Crystal  Symmetry  Case  Method  Remark  Theoretical band gap [eV]  experiment
CaPtZn₃  -  (110) thin film, thickness ≈ 10 Å, indexed as {112} in the underlying tetragonal cell, Li substituted for the outermost Ca  hybrid DFT (HSE06)  -  0.00  -
NbTaMo₇  Fmm2, orthorhombic  -  r2SCAN+D3(BJ)  -  0.00  -
Ba₂GeO₂Te₂(010) surface  P2₁/m, monoclinic  6.4 Å thin film  HSE03  -  2.66  -
Y₃AsS₂(11-20) surface  P-3m1, trigonal  9.8 Å thin film  r2SCAN+SOC  -  0.00  -
Rb₄IrO₄(010) surface  C2/m, monoclinic  6.5 Å thin film  HSE03  -  1.28  -
Mg3Hf2TaN6  C2/m  (100) surface, 13.3 Å film  DFT (PBEsol)  -  0.00  -
Sc₅SeS₅(010) surface  P-1, triclinic  16.4 Å thin film  r2SCAN+SOC  -  0.00  -
KAuCl₂  C2/m, monoclinic  -  DFT (PBEsol)  -  3.56  -
FePt₄(100) surface  I4/m, tetragonal  12.2 Å thin film  hybrid DFT (HSE06)  -  0.00  -
SrCoRuGe₂  I-4m2, tetragonal  -  DFT (PBEsol)  -  0.00  -
Pd₅AuInSb  Amm2, orthorhombic  -  hybrid DFT (HSE06)  -  0.00  -
HfZr₂S₆  R-3, rhombohedral  2D form, thickness of 2 layers  N12-SX  -  2.08  -
VCrIrSi(110) surface  F-43m, cubic  4.1 Å thin film  v2-sregTM  doubtful  0.00  -
Ti₄PtZn  -  (101) thin film, approximately 9 Å thick, with Hf on the outermost Ti sites  hybrid DFT (HSE06)  -  0.00  -
HfZr2Se2Te4  Cm  sheet, 1 layer  HSE03  -  0.15  -
perovskite YVO₃  Pnma, orthorhombic  -  PBEsol+DMFT  -  0.76  band gap 1.7 eV (perovskite, single crystal, RIXS at O K edge)